DFT results

compound; symmetry; system; theory; result; lab value
Mn2SSe; R-3m; Br substituting for Se, 1 in 7; PBEsol; "lattice constant a 3.644 Å; lattice constant c 17.77 Å; mean distance from the doped site to its 6 nearest neighbours 2.858 Å; change in volume per atom -0.256 %"; -
O4SiTi; F-43m; -; PBEsol; "lattice constant a 7.908 Å; density 1.880 g/cm³; mean distance to the nearest neighbour 1.655 Å; mean distance from Ti to its 4 nearest neighbours 1.797 Å"; -
Ba2LiO6Os; Fm-3m; -; LDA; lattice constant a 7.979 Å; a = 8.083 Å (90 K, time-of-flight neutron powder diffraction)
SiSr2; Pnma; -; PBEsol; "lattice constant a 7.972 Å; lattice constant b 5.092 Å; lattice constant c 9.490 Å"; a = 8.11, b = 5.15, c = 9.54 Å (diffraction, on the paper's own axes)
NaLiCu2O4; P-1; -; PBE; "lattice constant a 3.441 Å; lattice constant b 5.173 Å; lattice constant c 5.248 Å"; -
MgFeB4; P6/mmm; -; PBE; "lattice constant a 3.000 Å; lattice constant c 6.609 Å; density 3.978 g/cm³; mean distance to the nearest neighbour 1.953 Å; shortest distance between two atoms 1.732 Å"; -
rock-salt NTi; Fm-3m; C_N, site fraction 1/16; PBEsol; "lattice constant a 4.210 Å; mean distance from the doped site to its 6 nearest neighbours 2.090 Å; change in volume per atom 0.402 %"; -
ordered CdSe0.75S0.25; Pm-3m; In_Cd (next to 6 Se), doped with 12.5% indium; r²SCAN; "lattice constant a 5.649 Å; mean distance from the doped site to its 6 nearest neighbours 2.810 Å; change in volume per atom 0.647 %"; -
BeF4NaRb; P6_3; -; PBEsol; "lattice constant a 5.406 Å; lattice constant c 9.029 Å; density 2.812 g/cm³; mean distance to the nearest neighbour 1.833 Å; mean distance from Rb to its 9 nearest neighbours 2.978 Å"; -
As2Ge3Sb6Sc6Te19; P31m; distant dopant pair; rVV10; "lattice constant a 7.359 Å; lattice constant c 23.63 Å; shortest distance between the two As atoms 6.960 Å"; -
ordered GaP0.4As0.6; R3m; -; PBEsol; "lattice constant a 3.939 Å; lattice constant c 48.24 Å; density 4.883 g/cm³; mean distance to the nearest neighbour 2.396 Å; shortest distance between two atoms 2.356 Å"; -
HfO4Si; P2_1; Fe_Si (site 1 of 2), site fraction 1/4; PBEsol; "lattice constant a 8.221 Å; lattice constant b 8.117 Å; lattice constant c 7.768 Å; mean distance from the doped site to its 4 nearest neighbours 1.764 Å; change in volume per atom 3.744 %"; -
AlGa3N3P; P3m1; In_Ga (site 3 of 3), site fraction 1/12; PBEsol; "lattice constant a 3.340 Å; lattice constant c 11.14 Å; mean distance from the doped site to its 3 nearest neighbours 2.163 Å; change in volume per atom 1.897 %"; -
ordered In0.5Ga0.5N; P-4m2; -; PBEsol; "lattice constant a 3.336 Å; lattice constant c 4.785 Å; density 6.627 g/cm³; mean distance to the nearest neighbour 2.014 Å; mean distance from N to its 4 nearest neighbours 2.056 Å"; -
Sc2O3; C2/m; -; r²SCAN; "lattice constant a 11.82 Å; lattice constant b 3.152 Å; lattice constant c 6.757 Å"; -
Co4NiSi10; R-3m; -; LDA; "lattice constant a 3.733 Å; lattice constant c 45.78 Å"; -